DFT results

At the r2SCAN+rVV10 level, TlGaSSe (space group C2/m) shows a unit cell dimension a of 10.73 angstrom, a unit-cell edge length b of 3.901 angstrom, a unit-cell parameter c of 9.970 angstrom, a crystal density of 6.500 g cm⁻³, an average nearest-neighbor distance of 2.527 angstrom and a conventional unit cell angle β of 109.4 deg.

According to PET-OMAD-S (machine-learned potential), rhombohedral Ga5Al2P4As3 (space group R3m, rhombohedral) has a modulus of rigidity (Hill average) of 40.93 GPa, an isotropic Young's modulus in the Voigt–Reuss–Hill (VRH) scheme of 103.5 GPa, an elastic modulus C11 of 136.6 GPa, an elastic modulus C12 of 46.53 GPa, an elastic modulus C13 of 36.73 GPa and an elastic modulus C33 of 145.7 GPa.

At the SevenNet-0 (machine-learned potential) level, cubic Mg2Sc6BO (space group Fm-3m, cubic) (remark: without LO-TO splitting) shows an ω_max(Γ) of 514 1/cm.

At the r²SCAN level, hexagonal intermetallic ScNiSn (space group P63mc, hexagonal) shows a unit cell dimension a of 4.347 angstrom, a unit-cell parameter c of 6.668 angstrom, a crystal density of 6.766 g cm⁻³ and an average nearest-neighbor distance of 2.643 angstrom.

According to optB86b-vdW, monoclinic K2Li4LaAcAs4 (space group C2/m, monoclinic) (under biaxial strain of +1% in the (001) plane, other dimensions fixed) has a computed lowest direct band-gap energy E_dir of 1.023 eV.

At the PET-OMAD-S (machine-learned potential) level, Be3RuTi4 (space group Im-3m) shows a modulus of rigidity (Hill average) of 60.69 GPa, an isotropic Young's modulus in the Voigt–Reuss–Hill (VRH) scheme of 159.7 GPa, a maximum zone-centre phonon frequency ω_max of the modelled cell of 499.1 1/cm, an E_mix (ref. BeTi and RuTi, both Pm-3m) of 53.25 meV atom⁻¹, a Poisson's ratio νH in the Hill approximation of 0.316 and a polycrystalline longitudinal sound velocity of 6.648 km s⁻¹.

According to r²SCAN, Ba2ScAsO6 (space group Fm-3m) has a mean atomic volume of 13 Å³ per atom.

According to SCAN, monoclinic LaGaSe2 (lanthanum gallium selenide) (space group P21, monoclinic) ((001) plane strained biaxially by +3%) has a computed band-gap energy of 0.9 eV.

At the HSE level, rhombohedral CdIn2HfO6 (cadmium indium hafnium oxide) (space group R3, rhombohedral) (fixed CdIn2GeO6 cell) shows a computed band-gap energy of 3.8 eV.

According to r2SCAN+SOC, orthorhombic InGa2NAs2 (space group Imm2, orthorhombic) has a mean atomic volume of 20 Å³ per atom.

According to r²SCAN, L12 MnPt3 ((110) plane strained biaxially by -1.6%) has a wavenumber of the lowest-lying optical phonon at the Brillouin zone centre (negative if imaginary) of 117.4 1/cm.

According to LDA, monoclinic NaLiCdO2 (sodium lithium cadmium oxide) (space group C2/m, monoclinic) has a conduction-band effective mass of 0.30 m0.

When unstrained Cu2HgGeS4 (I-42m) is measured, the volume is 19.84 Å³/atom (diffraction). At the MACE-MPA-0 (machine-learned potential) level, stannite-type Cu2HgGeS4 (uniaxial strain ε = -1.5% along [110]) shows a mean atomic volume of 20 Å³ per atom.

At the GGA-PBEsol level, SrMgC2O6 (space group R-3) (-2% biaxial strain in the (0001) plane) (remark: without LO-TO splitting) shows an ω_max(Γ) of 1449 1/cm.

At the GGA-PBEsol level, trigonal ordered Ga0.25Al0.75As0.25Sb0.75 (space group P3m1, trigonal) shows a wavenumber of the lowest-lying optical phonon at the Brillouin zone centre (negative if imaginary) of 39.45 1/cm.

According to r2SCAN0+SOC, rhombohedral ordered Ga0.375Al0.625P (space group R3m, rhombohedral) has a computed band-gap energy of 3.0 eV.